How well do first-principles methods describe Ag7PbP3S12 (P21/c)?

Volume: calculated: vdW-DF3-opt2 21.26 Å³/atom; HSE06+D3 20.66 Å³/atom; PBEsol 20.78 Å³/atom; r2SCANh 22.01 Å³/atom; MS2 21.51 Å³/atom; r2SCAN 21.88 Å³/atom; AM05 21.31 Å³/atom; LDA 19.92 Å³/atom; revPBE+D3 20.31 Å³/atom; rVV10 22.24 Å³/atom; optB88-vdW 21.92 Å³/atom; SCAN 21.66 Å³/atom; OFR2 21.16 Å³/atom; r2SCAN+D4 21.45 Å³/atom | expt.: 21.37 Å³/atom (293 K, diffraction)